YTi2Ga4 (I4/mmm): calculated and measured properties

Lattice constant a
- calculated, r2SCAN: 6.715 Å
- calculated, LDA: 6.619 Å
- experiment: 6.712 Å (diffraction)

Volume
- calculated, PBEsol: 17.15 Å³/atom
- calculated, r2SCAN: 17.67 Å³/atom
- calculated, AM05: 17.13 Å³/atom
- calculated, PBE: 17.91 Å³/atom
- calculated, vdW-DF3-opt2: 17.38 Å³/atom
- calculated, LDA: 16.67 Å³/atom
- calculated, r2SCAN+rVV10: 17.5 Å³/atom
- calculated, PET-OMAD-S (machine-learned potential): 17.07 Å³/atom
- experiment: 17.65 Å³/atom (diffraction)

Lattice constant c
- calculated, LDA: 5.328 Å
- calculated, r2SCAN: 5.453 Å
- experiment: 5.484 Å (diffraction)